Calculated properties

HfWCN (space group P3m1); PBE; volume: 11.3 Å³ per atom
Sc2ZrNbAg4 (space group Pmm2); LDA; volume: 17.7 Å³ per atom
WTi4C5 (space group R-3m); GFN1-xTB (tight binding); volume: 9.5 Å³ per atom
PtSn4 (space group Ccce); PBEsol; volume: 23.4 Å³ per atom [lab value: volume = 23.39 Å³/atom (diffraction)]
rocksalt cesium chloride (space group Fm-3m); LDA; volume: 38.3 Å³ per atom [lab value: volume = 43.24 Å³/atom (diffraction)]
Ba2ZrSnSe6 (space group P4/mmm); PBEsol; volume: 28.9 Å³ per atom
RuFe2Pd (space group P4/mmm), at 8 GPa; MACE-MPA-0 (machine-learned potential); volume: 13.1 Å³ per atom
fcc indium; r2SCAN; volume: 26.1 Å³ per atom [lab value: In (I4/mmm): volume = 26.02 Å³/atom (diffraction)]